FeCeF6 (#225) by r2SCAN+U => local magnetic moment on Ce 0.96 μ_B, local magnetic moment on Fe 4.12 μ_B, local magnetic moment on F 0.08 μ_B
Zr2MgY (#99) by r²SCAN => local magnetic moment on Y 0.10 μ_B
AlRhTi2 (#216) by r²SCAN => local magnetic moment on Rh -0.12 μ_B
InAgNi4 (#216) by r²SCAN => local magnetic moment on Ni 0.44 μ_B
NaScVCl6 (P-31c) by r2SCAN+U => local magnetic moment on V 2.49 μ_B
CoV2O6 (C2/c) by r2SCAN+U => local magnetic moment on Co 2.58 μ_B, local magnetic moment on V 0.05 μ_B [measured: CoV2O6 (C2/m): ordered moment = 4.77 μB (for Co, 4 K, neutron powder diffraction)]
FeMn2C (#14) by r²SCAN => local magnetic moment on Fe 1.99 μ_B
RaGdCl5 (C2/c) by r2SCAN+rVV10 => local magnetic moment on Gd 6.96 μ_B
Sr2CdPtO6 (P21/c) by r²SCAN => local magnetic moment on Pt 0.60 μ_B
SnCrZnS4 (#74) by r²SCAN => local magnetic moment on Cr 2.80 μ_B, local magnetic moment on Sn -0.07 μ_B
ZnCo2La (#51) by r²SCAN => local magnetic moment on La -0.10 μ_B
TiVMo2O6 (R3) by r2SCAN+U => local magnetic moment on V -2.03 μ_B